Simulation summary

crystal	symmetry	case	method	remark	result	experimental value
Hg3CdS4	P-43m	-	DFT (PBE)	-	ΔH_mix relative to HgS (F-43m) and CdS (F-43m) 3.209 meV per atom	-
Mg3ZnO4	Pm-3m	-3% biaxial strain in the (001) plane, other dimensions held	DFT (PBE)	-	strain-induced change in total energy 23.01 meV per atom; mean biaxial stress (tension positive) -13.33 GPa	-
Ti2CN	P4/mmm	-	DFT (PBEsol)	-	mean density of states in a window of roughly ±0.2 eV centred on E_F 0.306 states/eV per atom; Fermi velocity averaged over the Fermi surface 6.122 10⁵ m/s; direction-averaged Drude plasma frequency 5.912 eV; intraband plasma frequency ω_p (E ∥ ab) 5.795 eV; Drude plasma energy ħω_p along the c axis 6.140 eV; product of resistivity and electron mean free path, averaged over directions 9.161 10⁻¹⁶ Ω m²	-
GaSrGeH	P3m1	+1.5% biaxial strain in the (0001) plane, other dimensions held	DFT (PBEsol)	doubtful: the gap is so narrow that the bands may be crossed or inverted	calculated VBM–CBM gap 0.13 eV	-
Na2Te	Fm-3m	-1% uniaxial strain along [001]	DFT (PBEsol)	-	calculated smallest valence-to-conduction band gap at the same k-point 2.000 eV	-
NbTaZr2N4	P-6m2	-	DFT (PBE)	doubtful: it includes the strain energy of another functional's geometry	formation energy from the elements -1.58 eV per atom	-
K3P	Fm-3m	-	PBEsol+D3(BJ)	-	m_e* 0.15 m_0	-
zinc-blende BP	-	+2.4% uniaxial strain along [111]	PET-OMat-S (machine-learned potential)	-	cell volume per atom 12.0 Å3/atom	unstrained BP (F-43m): volume = 11.68 Å³/atom (diffraction)
ZrSiC2	R3m	at 20 GPa	DFT (PBEsol)	-	lowest Γ-point phonon frequency excluding acoustic modes (imaginary reported as negative) 97.18 1/cm	-
AlCuAgTi	P4mm	-	DFT (PBEsol)	-	lowest Γ-point phonon frequency excluding acoustic modes (imaginary reported as negative) 123.0 1/cm; phonon resistivity ρ_ph perpendicular to c at T = 300 K 15.37 μΩ·cm; ρ_ph(300 K) along c 22.30 μΩ·cm; e-ph coupling constant 0.347; electron MFP at 300 K 6.485 nm	-
beta-SiC	-	-	DFT (PBEsol)	-	density 3.215 g cm⁻³; average distance from each atom to its closest neighbor 1.888 angstrom; a 4.359 angstrom; minimum distance from Si to any other atom 1.888 angstrom	density = 3.2 g/cm³ (cubic, 298 K), a = 4.349 Å (β (cubic))
ZnO	-	+1.6% biaxial strain in the (0001) plane	PET-MAD-S 1.6 (machine-learned potential)	-	lattice thermal conductivity (κ_xx + κ_yy + κ_zz)/3 at 300 K 51.95 W/m-K; κ_L (⊥ c, 300 K) 49.11 W/m-K; lattice thermal conductivity in the c direction at 300 K 57.62 W/m-K; mean phonon thermal conductivity κ_ph at 300 K, excluding phonon-isotope scattering 57.57 W/m-K	unstrained ZnO (P63mc): thermal conductivity = 54 W/(m K) (300 K, handbook value), thermal conductivity = 54 W/(m K) (single crystal, along c, 300 K); unstrained ZnO (wurtzite, P63mc): thermal conductivity = 60 W/(m K) (in the basal plane)
Hg2La	P6/mmm	-	DFT (r2SCAN)	-	mean density of states in a window of roughly ±0.2 eV centred on E_F 0.740 states/eV per atom; Fermi velocity averaged over the Fermi surface 5.126 10⁵ m/s	-
β-SrCN2	-	+0.8% biaxial strain in the (0001) plane	DFT (PBEsol)	-	m_e* 0.58 m_0	-
cubic MgRbF3	-	-	PBE+D4	-	cell volume per atom 14.2 Å3/atom	-
rutile SnO2	P4_2/mnm	-3% biaxial strain in the (001) plane	PBEsol+D3	-	lowest Γ-point phonon frequency excluding acoustic modes (imaginary reported as negative) -62.46 1/cm	-
PtHfSi	F-43m	-	hybrid DFT (HSE06)	-	calculated VBM–CBM gap 1.76 eV	-
NbTa3C4	I4/mmm	-	PET-OMAD-S (machine-learned potential)	-	bulk elastic modulus 299 GPa	-
MgGeN2	R-3m	-0.8% uniaxial strain along [0001]	DFT (PBEsol)	-	aggregate shear-wave velocity V_S 5.315 km s⁻¹; θ_D^el 827.1 K	-
CsCl-type PdMg	-	+2% biaxial strain in the (001) plane, other dimensions held	RPBE	doubtful	Fermi velocity averaged over the Fermi surface 6.437 10⁵ m/s; strain-induced change in total energy 6.314 meV per atom	-
MoTiC	I-4m2	-	DFT (r2SCAN)	without LO-TO splitting	ω_max(Γ) 755 1/cm	-
Al2W4CN	P-3m1	-	PET-MAD-S 1.6 (machine-learned potential)	-	C44 126.8 GPa; Poisson's ratio ν_H in the Hill approximation 0.294; longitudinal acoustic velocity (polycrystalline average) 5.295 km s⁻¹; aggregate shear-wave velocity V_S 2.858 km s⁻¹; θ_D^el 405.9 K	-
GaAs	-	-1.2% uniaxial strain along [110]	HSE06@PBE	-	calculated VBM–CBM gap 1.23 eV	unstrained GaAs (F-43m): band gap = 1.42 eV (300 K, bulk)
AlAg2Ni	F-43m	on the lattice of NiCu2Al	DFT (r2SCAN)	-	C44 136.6 GPa; largest on-site spin moment 0.000 μ_B; Poisson's ratio ν_H in the Hill approximation 0.444	-
CaSe	P6_3/mmc	-	DFT (LDA)	-	cell volume per atom 29.8 Å3/atom	-
AlIn2N3	P3m1	-	DFT (LDA)	-	cell volume per atom 13.5 Å3/atom	-
CaF2-type Ga2Pt	-	+1.12% shear strain between [110] and [001]	DFT (PBE)	-	mean density of states in a window of roughly ±0.2 eV centred on E_F 0.419 states/eV per atom; Fermi velocity averaged over the Fermi surface 9.851 10⁵ m/s; strain-induced change in total energy 0.220 meV per atom; shear stress 0.333 GPa	-
NaI	Fm-3m	-	DFT (PBEsol)	-	cell volume per atom 32.9 Å3/atom	volume = 33.90 Å³/atom (diffraction)
B2NAs	P-4m2	+2% biaxial strain in the (100) plane, other dimensions held	revTPSS	-	strain-induced change in total energy 11.86 meV per atom; mean biaxial stress (tension positive) 9.803 GPa	-
rock-salt SnTe	-	-	MS2	-	cell volume per atom 31.0 Å3/atom	volume = 31.11 Å³/atom (diffraction)
Al4AsP3	P-4m2	-	PBE0	-	calculated smallest valence-to-conduction band gap at the same k-point 2.974 eV	-
LuLaO3	P-6m2	-	PET-OMat-S (machine-learned potential)	-	cell volume per atom 20.0 Å3/atom	-